First-principles data

| compound | space group | system | functional | remark | result | observed |
|---|---|---|---|---|---|---|
| Zn2SnO4 | Cmmm | - | PBEsol+D3(BJ) | doubtful: it includes the strain energy of another functional's geometry | E_f -1.58 eV atom⁻¹ | - |
| orthorhombic Cd₃Mg₂S₄Se | #44 | +1.5% (001) biaxial strain, out-of-plane dimension fixed | PET-OMAD-S (machine-learned potential) | - | strain energy per atom 3.987 meV/atom; ⟨σ_∥⟩ (tension positive) 1.691 GPa | - |
| trigonal SnGe₅Se₅Te | #156 | at a pressure of 1.5 GPa | r2SCAN+SOC | - | average volume per atom 24.1 Å³/atom | - |
| Co2AlGe2 | P-3m1 | - | r2SCAN | - | mass per unit volume 7.281 g/cc; mean nearest-neighbour distance 2.375 Å; cell length a 4.022 Å; c-axis length 4.722 Å; average distance from the Ge site to its 11 nearest neighbors 2.630 Å | - |
| rhombohedral TaTe₂H | #160 | - | optB88-vdW | - | lowest zone-center optical phonon frequency (negative if imaginary) 108.9 1/cm | - |
| PdGeTe | F-43m | - | PBEsol | - | density of electronic states g(E) within roughly 0.2 eV on either side of the Fermi level 0.207 states/eV per atom; mean magnitude of the group velocity on the Fermi surface 5.471 10⁵ m/s; isotropic shear modulus μ (Hill approximation) 23.52 GPa; VRH Young's modulus 65.28 GPa; elastic stiffness constant C11 136.8 GPa; elastic stiffness constant C12 76.93 GPa | - |
| rhombohedral AlAgS₂ | #166 | - | HSE06 | - | average volume per atom 19.7 Å³/atom | AlAgS2 (P3m1): volume 18.14 Å³/atom (diffraction) |
| trigonal Ag₂BaSeTe | #156 | - | PBEsol | - | lowest zone-center optical phonon frequency (negative if imaginary) 30.69 1/cm | - |
| monoclinic As₂OSe₂ | #12 | - | rVV10 | - | E_f -0.43 eV atom⁻¹ | - |
| monoclinic Zn₃Mg₃S₂Se₄ | #8 | - | r2SCAN | - | average volume per atom 23.3 Å³/atom | - |
| cubic PdFe₄Ta | #216 | - | rev-vdW-DF2 | - | E_f -0.18 eV atom⁻¹ | - |
| SnHfSi2O8 | Cmmm | on the lattice of SnGeSi2O8 | HSEsol | - | calculated band gap 5.40 eV | - |
| tetragonal Na₂Rb₂SeTe | #99 | - | r2SCAN | - | mass per unit volume 3.421 g/cc; mean nearest-neighbour distance 3.204 Å; cell length a 5.026 Å; c-axis length 8.138 Å; mean first-shell distance at the Rb site 3.847 Å | - |
| rhombohedral C₅N₄ | #161 | at a pressure of 1.5 GPa | LC-ωPBE | - | calculated band gap 13.29 eV | - |
| monoclinic AgTl₄Br₃I₂ | #12 | - | r2SCAN | without LO-TO splitting | highest optical phonon frequency at Γ 127 1/cm | - |
| monoclinic MgS | #12 | - | r2SCAN+D3(BJ) | - | highest Gamma-point phonon wavenumber of the calculated cell 382.6 1/cm | - |
| HfSi5C6 | R3 | -1.5% biaxial strain in the (0001) plane | evGW@r2SCAN | - | calculated band gap 2.34 eV | - |
| trigonal IrNaCs₂Cl₆ | #164 | - | HISS | - | calculated minimum direct energy gap 4.548 eV | - |
| zinc-blende CdSe | #216 | uniaxial [110] strain of +3% | N12 | - | lowest zone-center optical phonon frequency (negative if imaginary) 156.3 1/cm | - |
| orthorhombic CuNiCo | #44 | - | r2SCAN | - | average volume per atom 10.9 Å³/atom | - |
| rhombohedral HgMgNa₂F₆ | #146 | uniaxial [1-100] strain of -0.5% | r2SCAN | - | ⟨ε_⊥⟩ 0.199 % | - |
| tetragonal InCd₂KSe₄ | #121 | +1% (001) biaxial strain | HSE06 | doubtful: it relaxed to a cell whose proportions differ from the given one's by over 8% | lowest zone-center optical phonon frequency (negative if imaginary) 42.57 1/cm | - |
| monoclinic ordered AlP₀.₂₅As₀.₇₅ | #6 | - | r2SCAN | - | calculated minimum direct energy gap 2.079 eV | - |
| LuVS4 | C2/c | - | r2SCAN | - | E_f -1.33 eV atom⁻¹ | - |
| rhombohedral ordered Mg₀.₅Cd₀.₅Se | #160 | - | PET-OMAD-S+D3(BJ) (machine-learned potential) | - | E_f -0.82 eV atom⁻¹ | - |
| cubic SnPtScLi | #216 | +3% (001) biaxial strain | MVS | - | calculated band gap 0.82 eV | - |
| monoclinic SrNa₂Br₄ | #12 | - | DD-PBE0 | - | calculated band gap 6.99 eV | - |
| monoclinic In₃NPAs | #8 | - | r2SCAN | - | cell length a 13.34 Å; lattice parameter b 3.996 Å; c-axis length 5.617 Å; mass per unit volume 5.678 g/cc; mean nearest-neighbour distance 2.321 Å; ⟨d_NN⟩ for In 2.209 Å | - |
| trigonal GaB₃As₃Sb | #156 | - | HSE06 | without LO-TO splitting | highest optical phonon frequency at Γ 678 1/cm | - |
| Al4P2AsSb | Pmm2 | at 1.5 GPa | PBEsol | without LO-TO splitting | highest optical phonon frequency at Γ 411 1/cm | - |
| tetragonal In₅CuS₄Se₄ | #111 | - | LDA | doubtful: the gap is so narrow that the bands may be crossed or inverted | calculated minimum direct energy gap 0.155 eV | - |
| orthorhombic PdNb | #51 | - | r2SCAN | - | mass per unit volume 10.25 g/cc; mean nearest-neighbour distance 2.792 Å; cell length a 4.581 Å; lattice parameter b 2.795 Å; c-axis length 5.046 Å; average distance from the Pd site to its 12 nearest neighbors 2.833 Å | - |